DFT results

| Crystal | Space group | Case | Method | Remark | Result | experimental value |
|---|---|---|---|---|---|---|
| ScRh2NiB | P4/mmm | neutral Rh vacancy, 30-atom cell | r2SCAN meta-GGA | - | average outward movement of the atoms coordinating the defect site -0.332 Å; max. displacement of host atoms 0.332 Å | - |
| SnHgCa | P6₃mc | (10-10) slab, thickness t = 12.5 Å | HSE06 hybrid DFT | doubtful | work function φ 4.10 eV | - |
| RhMnSrGe₂ | I-4m2 | (100) slab, thickness t = 4.1 Å | DFT (PBEsol) | - | N(E) within ~0.2 eV of E_F 0.696 states/eV per atom; spin polarization near E_F -14.49 %; maximum atom-resolved spin moment 3.545 μB | - |
| Al₃Co₃Nb₂TaLi₃ | Cc | - | r²SCAN+rVV10 | - | atomic volume 13.3 Å^3/atom | - |
| cubic TiS₂ | Fd-3m | - | optB88-vdW | - | calculated E_gap (HOMO-LUMO) 0.000 eV | - |
| CsC₂N₅ | C2/c | substitutional germanium on the carbon site (GeC) (2-fold site), 1-in-8 replacement | HSE06 hybrid DFT | - | calculated largest E_g near the Fermi energy 4.844 eV; calculated E_gap (HOMO-LUMO) 4.844 eV | - |
| ZnNiPdSr | R3m | (11-20) slab, thickness t = 6.4 Å | HSE06 hybrid DFT | - | calculated energy gap 0.00 eV | - |
| Al₂O₃ | P2₁/c | (010) slab, thickness t = 12.0 Å | HSE06 hybrid DFT | - | mean NN distance 1.762 Å; height difference between the highest and lowest nuclei in the film 10.82 Å; separation of the closest pair of atoms 1.672 Å | - |
| GaIn₅P₆ | C2 | (100) slab, thickness t = 12.3 Å | DFT-LDA | - | ionization potential (IP) 5.24 eV | - |
| Sn₂Pd | Fm-3m | neutral antisite tin on the palladium sublattice (SnPd), tin-rich, 24 atoms/cell | PET-OMat-S (machine-learned potential) | - | formation energy 0.62 eV | - |
| HNiOCl | Cm | substitutional gold on the nickel site (AuNi), 1-in-9 replacement | HSE06 hybrid DFT | doubtful: it includes the strain energy of another functional's geometry | energy of substitution 4.33 eV | - |
| GaInLaCa | F-43m | (110) slab, thickness t = 5.3 Å | HSE06 hybrid DFT | - | work function φ 3.31 eV | - |
| Zn₃Hg₄Te₇ | Cm | substitutional indium on the mercury site (InHg) (site 4 of 4), 1-in-12 replacement | DFT (PBEsol) | doubtful | energy of substitution 0.19 eV | - |
| NiCs₂Br₅ | I4mm | (100) slab, thickness t = 11.3 Å | HSE06 hybrid DFT | - | ionization potential (IP) 6.75 eV | - |
| Cu₇SrO₁₂ | Im-3 | - | r2SCAN meta-GGA | - | N(E) within ~0.4 eV of E_F 0.427 states/eV per atom | - |
| Ga₃In₂N₅ | I-4m2 | substitutional arsenic on the nitrogen site (AsN) (site 2 of 3), 1-in-25 replacement | HSE06 hybrid DFT | - | calculated largest E_g near the Fermi energy 1.208 eV; calculated E_gap (HOMO-LUMO) 1.208 eV | Ga3In2N5 (alloy, P63mc): band gap 2.05 eV (film, optical transmission) |
| Mg₃Rb₂GeP₄ | C222 | substitutional sulfur on the phosphorus site (SP), 1-in-16 replacement | vdW-DF2 | - | net spin magnetic moment per cell 0.996 μB; maximum atom-resolved spin moment 0.243 μB | - |
| fcc Co | - | - | MS-B86bl | - | N(E) within ~0.4 eV of E_F 0.716 states/eV per atom; spin polarization near E_F -54.86 %; maximum atom-resolved spin moment 1.786 μB | Co (cubic close-packed (fcc), nanocrystalline, Fm-3m): ordered moment 1.8 μB (film, 21.6 nm, for Co, 300 K, SQUID magnetometry) |
| GaAu₂Mg | P6₃/mmc | (10-10) slab, thickness t = 3.8 Å | vdW-DF-cx | - | calculated energy gap 0.00 eV | - |
| FeMn₂B₂ | P4/mbm | - | DFT-LDA | - | N(E) within ~0.4 eV of E_F 0.946 states/eV per atom; spin polarization near E_F 9.32 %; maximum atom-resolved spin moment 1.397 μB | - |
| InAlPAs | I212121 | Cd substituting for Al, 1 in 8 | r2SCAN meta-GGA | - | energy of substitution 1.82 eV | - |
| GaRhRuZr | F-43m | (110) slab, thickness t = 11.0 Å | r2SCAN meta-GGA | - | mean NN distance 2.654 Å; height difference between the highest and lowest nuclei in the film 8.990 Å; separation of the closest pair of atoms 2.580 Å | - |
| Rb2ZrClBr5 | I4mm | neutral Cl-on-Br antisite (1-fold site), 36-atom cell | r2SCAN meta-GGA | - | average outward movement of the atoms coordinating the defect site -0.069 Å; max. displacement of host atoms 0.069 Å | - |
| LaPd4Zn7Ga | P1 | middle pair | PET-OMAD-S (machine-learned potential) | doubtful | defect pairing energy (negative when pairing is favourable) -0.003 eV | - |